crystal	space group	measured	theory	remark	result
Na₂Mn₅Ge₂O₁₀	C2, no. 5	-	r2SCAN+U, by a search for non-collinear orders	-	net magnetic moment (non-collinear calculation) 2.78 μB per formula unit
YTe	P63/mmc	-	PBE	-	mass per unit volume 6.06 g cm⁻³; energy relative to competing phases 16 meV per atom; atomisation energy per atom 4.64 eV/atom; electronic density of states at the Fermi level N(EF) 0.76 per eV per atom
Mo₂Mn₃Al	P6₃/mmc, no. 194	-	r2SCAN	the magnetic order is undecided	magnetic moment per atom 0.0 μB per atom
Ag₂Se	P4̄m2, no. 115	Ag2Se (P212121): volume 19.80 Å³/atom (diffraction)	PBE	-	volume per atom 83 Å3/atom
Pb₄CuO₅	P2₁/m, no. 11	-	r2SCAN	-	volume per atom 21 Å3/atom
Mn₂GaC MAX phase	-	-	r2SCAN	-	magnetic moment per atom 0.0 μB per atom
Rb₅OCl₃	P4/mmm, no. 123	-	r2SCAN	-	mass per unit volume 2.81 g cm⁻³; energy relative to competing phases 63 meV per atom; atomisation energy per atom 2.95 eV/atom
Li₂ZrS₃	C2/m, no. 12	-	PBE	-	enthalpy of formation -1.5 eV/atom
Ta₂BBr₂	P3̄m1, no. 164	-	r2SCAN+rVV10	-	volume per atom 19 Å3/atom
Sr₂Bi₂Te₅	P3̄m1, no. 164	-	r2SCAN+rVV10	-	volume per atom 36 Å3/atom
Cd2(CN2)F2	C2/m	-	HSE06	-	computed bandgap 3.5 eV
PF₃·H₂O	P2₁, no. 4	-	r2SCAN+rVV10	-	mass per unit volume 2.09 g cm⁻³; energy relative to competing phases 96 meV per atom; atomisation energy per atom 3.84 eV/atom
U2Mo	I4/mmm	-	PBE	-	volume per atom 19 Å3/atom
GeTe₂	I4̄2d, no. 122	GeTe2 (amorphous): optical gap 0.85 eV (film, as-deposited by vacuum evaporation, Tauc plot)	HSE06	-	computed bandgap 0.8 eV
RbPbSb	P6₃mc, no. 186	-	HSEsol	-	magnetic moment per atom 0.0 μB per atom
Cs₅Al₂F₁₁	P4/mmm, no. 123	-	HSE06	-	computed direct gap Eg^dir 8.04 eV
NaYTe₂	R3̄m, no. 166	-	PBE	-	volume per atom 32 Å3/atom
RbTi(CO3)2	P63/mmc	-	r2SCAN+rVV10	-	volume per atom 13 Å3/atom
Na₂ZrGe₂O₇	P1̄, no. 2	-	PBEsol, at 300 K with vibrations	-	PBEsol volume at room temperature including vibrational effects 13.67 Å3/atom
Y₄AsP₂	C2/c, no. 15	-	PBE	-	mass per unit volume 4.53 g cm⁻³; energy relative to competing phases 8 meV per atom; atomisation energy per atom 5.20 eV/atom; electronic density of states at the Fermi level N(EF) 0.39 per eV per atom
KNa₅O₃	P2₁/m, no. 11	-	PBE	-	enthalpy of formation -1.1 eV/atom
CsKRuO₄	P3̄m1, no. 164	-	r2SCAN	-	enthalpy of formation -1.5 eV/atom
Na₂CuFeO₄	R3̄m, no. 166	-	r2SCAN+U	-	largest site-resolved magnetic moment 4.02 μB; magnetization 0.42 T; FM stabilisation energy against the most favourable competing order -2 meV per magnetic atom
SrEuCl2F2	P4/nmm	-	r2SCAN	-	computed bandgap 1.3 eV